Simulation summary

orthorhombic Ag1 Al1 Hg2 S4 (Ama2, no. 40) | PET-OMat-S (machine-learned potential) | volume 24.5 Å³/atom
Zr5Te4 (I4/m) | PET-OMat-S (machine-learned potential) | volume 25.4 Å³/atom; vs experiment: volume 24.74 Å³/atom (293 K, diffraction)
Li2BaSiSSe3 (Cm) | r2SCAN meta-GGA | volume 24.6 Å³/atom
orthorhombic Ga12 S1 Sb6 Sn3 Te2 (Fmm2, no. 42) | MACE-MPA-0+D3(BJ) (machine-learned potential) | volume 28.3 Å³/atom